DFT results

Fe3Ca3Si2SbO14 (P321), neutral Sb on the Fe site (Sb_Fe), 46-site supercell | PBE0-1/3 (remark: not the ground state; doubtful) | computed largest gap near EF: 1.808 eV
VTaNa2Se4 (P-6m2) | LC-ωPBE | computed largest gap near EF: 3.097 eV | computed gap between the highest occupied and lowest unoccupied levels: 3.097 eV
AlGa2BAs4 (Cm), neutral Cu interstitial (Cu_i), 48-site supercell | r2SCAN+D4 | computed largest gap near EF: 0.704 eV | computed gap between the highest occupied and lowest unoccupied levels: 0.000 eV
IrBaCsH6 (F-43m) | DD-RSH-CAM | computed largest gap near EF: 5.721 eV | computed gap between the highest occupied and lowest unoccupied levels: 5.721 eV
Sb4O5Cl2 (P21/c), F substituting for Cl, 1 in 8 | PBEsol | computed largest gap near EF: 2.544 eV | computed gap between the highest occupied and lowest unoccupied levels: 2.544 eV; vs observed: undoped Sb4O5Cl2 (monoclinic, P21/c): band gap = 3.36 eV (powder, UV-vis diffuse reflectance)
BiTl2ScS4 (P2/m), Se-on-S substitution (Se_S) (6-fold site), site fraction 1/16 | r2SCANh | computed largest gap near EF: 1.334 eV | computed gap between the highest occupied and lowest unoccupied levels: 1.334 eV
PdBaCl4 (Pbcn), Ag-on-Pd substitution (Ag_Pd), site fraction 1/4 | r2SCAN | computed largest gap near EF: 2.697 eV | computed gap between the highest occupied and lowest unoccupied levels: 0.468 eV
cinnabar-phase CdTe, Mn-on-Cd substitution (Mn_Cd), site fraction 1/12 | HSE06 | computed largest gap near EF: 0.886 eV | computed gap between the highest occupied and lowest unoccupied levels: 0.886 eV | net magnetic moment of the simulation cell (spin only): 5 μB | highest spin moment of any atom: 4.643 μB; vs observed: undoped CdTe (phase not stated): band gap = 1.44 eV (300 K, direct; zincblende and wurtzite not distinguished)
Cd3MgTe4 (Amm2), Cu-on-Cd substitution (Cu_Cd) (site 1 of 2), site fraction 1/12 | r2SCAN | computed largest gap near EF: 1.375 eV | computed gap between the highest occupied and lowest unoccupied levels: 0.000 eV
alpha-UO3 (P-3m1), neutral He interstitial (He_i), 36-site supercell | DD-r2SCANH | computed largest gap near EF: 2.889 eV | computed gap between the highest occupied and lowest unoccupied levels: 2.889 eV; vs observed: UO3 (P-3m1): band gap = 2.26 eV (film, UV-vis spectroscopy)
Sn4Sr4O11 (Pm) | LDA | computed largest gap near EF: 0.631 eV | computed gap between the highest occupied and lowest unoccupied levels: 0.000 eV
LiP (P2_1/c), Mg-on-Li substitution (Mg_Li) (9-fold site), site fraction 1/32 | HSE06 | computed largest gap near EF: 1.318 eV | computed gap between the highest occupied and lowest unoccupied levels: 0.000 eV
S4O15I2 (P1), Se-on-I substitution (Se_I) (site 1 of 2), 25% Se substitution | r2SCAN+D3(BJ) | computed largest gap near EF: 1.726 eV | computed gap between the highest occupied and lowest unoccupied levels: 1.103 eV
tetragonal InKRb2F6, Sc-on-In substitution (Sc_In), site fraction 1/4 | r2SCAN | computed largest gap near EF: 6.506 eV | computed gap between the highest occupied and lowest unoccupied levels: 6.506 eV
β-KP2BiSe6, neutral Se monovacancy (V_Se) (site 6 of 6), 40-site supercell | MS1 | computed largest gap near EF: 1.500 eV | computed gap between the highest occupied and lowest unoccupied levels: 1.500 eV
Cd2MgS2Se (Cm), neutral S monovacancy (V_S) (site 3 of 4), 36-site supercell | DSH | computed largest gap near EF: 2.958 eV | computed gap between the highest occupied and lowest unoccupied levels: 2.958 eV